Calculated properties

At the DFT (PBE) level, RhNiAl2 in P4/mmm (at 3 GPa) shows a volume per atom of 12.6 Å³ per atom.
At the r2SCAN meta-GGA level, Si3Ge5 in Pmm2 ((100) biaxial strain, ε = -1.5%) shows a volume per atom of 21.2 Å³ per atom.
At the DFT (PBE) level, NiCu5 in P-6m2 shows a volume per atom of 11.8 Å³ per atom.
According to LAK, SnPb2Ge in P-4m2 (-1% [110] uniaxial strain) has a volume per atom of 38.3 Å³ per atom.
At the SevenNet-l3i5 (machine-learned potential) level, TaZrCN in P4/mmm (-0.8% [001] uniaxial strain) shows a volume per atom of 11.7 Å³ per atom.
At the DFT (PBE) level, VTaS5 in I4mm shows a volume per atom of 31.9 Å³ per atom.
According to MACE-MPA-0 (machine-learned potential), Sn2Cu3Au3 in Pmm2 has a volume per atom of 17.8 Å³ per atom.
According to DFT (PBE), zinc-blende AlAs has a volume per atom of 23.6 Å³ per atom. Experimentally, it has a volume of 22.67 Å³/atom (diffraction).
According to SCAN, rock-salt ScN in Fm-3m (+2.4% uniaxial strain along [110]) has a volume per atom of 11.6 Å³ per atom. In experiments on unstrained ScN (Fm-3m), the volume is 11.46 Å³/atom (diffraction).
At the MACE-MPA-0 (machine-learned potential) level, CeYIr6B4 in P6/mmm shows a volume per atom of 13.6 Å³ per atom.
According to GFN1-xTB (tight binding), SnGe in F-43m (at a pressure of 1 GPa) has a volume per atom of 27.9 Å³ per atom.
According to Stillinger-Weber (force field), ZnHgCd2S4 in P3m1 ((0001) biaxial strain, ε = -1.6%) has a volume per atom of 23.0 Å³ per atom.
According to DFT-LDA, InGaZnO4 in R3m has a volume per atom of 11.4 Å³ per atom.
According to SevenNet-l3i5 (machine-learned potential), Pd6InBBi in P-6 has a volume per atom of 16.1 Å³ per atom.
According to PBE+D3(BJ), wurtzite ZnS has a volume per atom of 19.4 Å³ per atom. In experiments on ZnS (P63mc), the volume is 19.81 Å³/atom (diffraction).
At the PBE+U level, Cu2MnInF7 in Imma shows a volume per atom of 14.5 Å³ per atom.